Simulation summary

| Crystal | Symmetry | System | lab value | Method | Remark | Computed energy gap [eV] |
|---|---|---|---|---|---|---|
| RbMgCsF4 | I4mm | on the lattice of RbMgTlF4 | - | hybrid DFT (HSE06) | - | 8.6 |
| tetragonal AgCu₂AuSn₂ intermetallic | I4mm | under +1.8% shear between [110] and [001] | - | DFT (PBEsol) | - | 0.0 |
| rhombohedral Al4 As7 In4 N1 | R3m | - | - | DFT (LDA) | - | 0.0 |
| orthorhombic In2 S2 Se1 | Imm2 | - | - | PBEsol+D3 | - | 0.2 |
| rhombohedral barium strontium telluride (Ba₄SrTe₅) | R3̄m | uniaxial strain ∥ [0001]: +2.4% | - | hybrid DFT (HSE06) | - | 2.3 |
| orthorhombic indium vanadate | - | - | - | TM | doubtful: the cell isn't fully relaxed | 3.2 |
| trigonal Al2 As1 B1 P2 | P3m1 | (0001) biaxial strain, ε = +1% | - | hybrid DFT (HSE06) | - | 1.8 |
| orthorhombic F6 O2 P1 Pt1 | Cmmm | - | - | r²SCAN+D3(BJ) | - | 0.0 |
| rhombohedral tin silicide (SnSi₃) | R3m | (0001) biaxial strain, ε = +1.6% | - | DFT (r2SCAN) | - | 0.5 |
| tetragonal gadolinium iron silicide (GdFe₂Si₂) | I4/mmm | fixed LaFe₂Si₂ cell | - | DFT (r2SCAN) | - | 0.0 |
| monoclinic cesium rubidium potassium bromide (CsRbK₂Br₄) | P2/m | - | - | TPSS | - | 4.8 |
| tetragonal potassium barium bismuth antimonide (K₂Ba₂BiSb) | P4̄m2 | (100) biaxial strain, ε = -0.75% | - | hybrid DFT (HSE06) | - | 1.5 |
| orthorhombic indium gallium aluminum phosphide (InGaAlP₃) | C222₁ | - | - | mTASK | - | 2.8 |
| Mg3AuZn2 | P4/mmm | - | - | DFT (r2SCAN) | - | 0.0 |
| orthorhombic Be₄ZrTi intermetallic | Immm | (001) biaxial strain, ε = -0.5% | - | DFT (PBEsol) | - | 0.0 |
| orthorhombic indium aluminum phosphide (In₃AlP₄) | Pmm2 | fixed In₃AlAs₄ cell | In3AlP4 (alloy, P63mc): band gap 2.05 eV (nanostructure, 300 K, cathodoluminescence) | evGW@r²SCAN | - | 1.2 |